Benchmark for alpha-Zn3(PO4)2 (C2/c)

### Volume
| source | value | notes |
|---|---|---|
| PBEsol | 13.06 Å³/atom | calculated |
| HSE06 | 13.36 Å³/atom | calculated |
| r2SCAN | 12.86 Å³/atom | calculated |
| experiment | 12.80 Å³/atom | diffraction |

### Density
| source | value | notes |
|---|---|---|
| PBEsol | 3.78 g/cm³ | calculated |
| r2SCAN | 3.83 g/cm³ | calculated |
| HSE06 | 3.69 g/cm³ | calculated |
| experiment | 3.83 g/cm³ | monoclinic |